crystal & space group & case & theory & remark & ω_max(Γ) [cm^-1] & lab value \\
\hline
Ni2SiO4 spinel & - & +0.8% biaxial strain in the (110) plane & r²SCAN & without LO-TO splitting & 825 & unstrained Ni2SiO4 (spinel, Fd-3m): highest zone-centre phonon 849 cm⁻¹ (Raman) \\
NaBiHf2O6 & Imm2 & - & MACE-MPA-0 (machine-learned potential) & without LO-TO splitting & 755 & - \\
antiperovskite Mn3HgN & Pm-3m, cubic & - & HSE & not the ground state; without LO-TO splitting & 497 & - \\
tetragonal Pd2Ni4ZnCd5 intermetallic & I4/mmm, tetragonal & at 3 GPa & GGA-PBEsol & without LO-TO splitting & 245 & - \\
α-nitrogen (N) & - & at 1 GPa & vdW-DF3-opt1 & without LO-TO splitting & 2336 & N2 (Pa-3) at ambient pressure: highest zone-centre phonon 2328 cm⁻¹ (Raman) \\
cubic indium copper bismuth antimonide In4Cu4BiSb3 & P-43m, cubic & - & r²SCAN & without LO-TO splitting & 151 & - \\
monoclinic AlPS2Se2 & C2, monoclinic & - & r²SCAN & without LO-TO splitting & 532 & - \\
rhombohedral Ge2Si3 & R3m, rhombohedral & - & PET-MAD-S 1.6 (machine-learned potential) & without LO-TO splitting & 490 & - \\
monoclinic bismuth niobium oxide BiNbO4 & C2/c, monoclinic & +2% biaxial strain in the (001) plane & GGA-PBEsol & without LO-TO splitting & 748 & unstrained BiNbO4 (Pnna): highest zone-centre phonon 894 cm⁻¹ (powder, Raman scattering at room temperature) \\
orthorhombic Cu2CdGeSe2Te2 & Fmm2, orthorhombic & - & GGA-PBEsol & without LO-TO splitting & 238 & - \\
rhombohedral BaSrS2O8 & R-3, rhombohedral & at 15 GPa & PBEsol0+SOC & without LO-TO splitting & 1239 & - \\
CrB-type YSi & Cmcm & +3% biaxial strain in the (100) plane, other dimensions held & MACE-MPA-0 (machine-learned potential) & without LO-TO splitting & 257 & - \\
tetragonal TaVIr6Al4 intermetallic & I4/mmm, tetragonal & -1.2% uniaxial strain along [001] & SevenNet-0 (machine-learned potential) & without LO-TO splitting & 386 & - \\
Sn2AsTe & R-3m & - & r²SCAN & without LO-TO splitting & 138 & - \\
SnNiSb & F-43m & - & DFT-LDA & without LO-TO splitting & 142 & - \\
trigonal Sn2SiC & P3m1, trigonal & -1% uniaxial strain along [0001] & GGA-PBEsol & without LO-TO splitting & 542 & - \\
beta-InSe & - & +1% uniaxial strain along [1-100] & r2SCAN+D3(BJ) & without LO-TO splitting & 227 & unstrained InSe (P63/mmc): highest zone-centre phonon 227 cm⁻¹ (micro-Raman at room temperature) \\
Hf2MoSiC4 & P3m1 & +2.25% uniaxial strain along [1-100], other dimensions held & r²SCAN & without LO-TO splitting & 762 & - \\
trigonal WMoS3Se & P3m1, trigonal & +1.2% uniaxial strain along [0001] & GFN1-xTB (tight binding) & doubtful: it relaxed to a cell whose proportions differ from the given one's by over 8%; without LO-TO splitting & 420 & - \\
AlAsO4 & P21 & - & GGA-PBEsol & without LO-TO splitting & 1077 & - \\
monoclinic CoPt3 intermetallic & C2/m, monoclinic & - & HSE & without LO-TO splitting & 214 & - \\
BaCdCu2P2 & P-3m1 & - & HSE & without LO-TO splitting & 244 & - \\
tetragonal Zr2Si2TeSe & P4mm, tetragonal & +2% biaxial strain in the (110) plane, other dimensions held & r²SCAN & without LO-TO splitting & 334 & - \\
tetragonal Sc3RuAg2 intermetallic & P4/mmm, tetragonal & -1% uniaxial strain along [001] & PET-OMat-S (machine-learned potential) & without LO-TO splitting & 288 & - \\
tetragonal vanadium germanide VGe2 & I4/mmm, tetragonal & - & r²SCAN & without LO-TO splitting & 244 & - \\
tetragonal ScHfAu4 intermetallic & P4/mmm, tetragonal & - & GGA-PBEsol & without LO-TO splitting & 242 & - \\
tetragonal In2PtAg intermetallic & P4/mmm, tetragonal & - & SevenNet-l3i5 (machine-learned potential) & doubtful: it relaxed to a cell whose proportions differ from the given one's by over 8%; without LO-TO splitting & 144 & - \\
tetragonal barium magnesium rhodium nitride BaMgRh2N2 & P4/mmm, tetragonal & on the lattice of CaMgRh2N2 & PET-OMAD-S (machine-learned potential) & without LO-TO splitting & 747 & - \\
C15 NbCo2 & Fd-3m, cubic & +1% biaxial strain in the (001) plane & r²SCAN & without LO-TO splitting & 350 & - \\
monoclinic AlNbO4 & - & +1% biaxial strain in the (001) plane & GGA-PBEsol & without LO-TO splitting & 919 & - \\
trigonal BaSr2ZnSi2O8 & P-3m1, trigonal & - & r²SCAN & without LO-TO splitting & 1014 & - \\
CsCl-type LaAg & - & - & BEEF-vdW & without LO-TO splitting & 105 & - \\